First-principles data

[MACE-MPA-0 (machine-learned potential)] Nb₃SnO₆ (#182) (remark: without LO-TO splitting): top zone-centre optical mode = 564 cm^-1
[PET-OMAD-S (machine-learned potential)] Ba₂BiI (#166) (remark: without LO-TO splitting): top zone-centre optical mode = 95 cm^-1
[r²SCAN+D3(BJ)-ATM] RbCuAg₂Se₂ (#12) (remark: without LO-TO splitting): top zone-centre optical mode = 318 cm^-1
[SevenNet-l3i5 (machine-learned potential)] TiMoHfO9 (P4mm) (remark: doubtful: it relaxed to a cell whose proportions differ from the given one's by over 8%; without LO-TO splitting): top zone-centre optical mode = 1064 cm^-1
[SevenNet-0 (machine-learned potential)] BaZnCu₂P₂ (#164) (remark: without LO-TO splitting): top zone-centre optical mode = 267 cm^-1
[DFT-r2SCAN] double perovskite Ba₂MgUO₆, +2% biaxial strain in the (111) plane (remark: without LO-TO splitting): top zone-centre optical mode = 731 cm^-1; vs lab value: unstrained Ba2MgUO6 (Fm-3m): highest zone-centre phonon 753 cm⁻¹ (powder, Raman)
[PET-OMat-S (machine-learned potential)] Sc₂InSe₄Cl (#12) (remark: without LO-TO splitting): top zone-centre optical mode = 224 cm^-1
[PET-OMat-S (machine-learned potential)] TiVO₃ (#221) (remark: not the ground state; without LO-TO splitting): top zone-centre optical mode = 714 cm^-1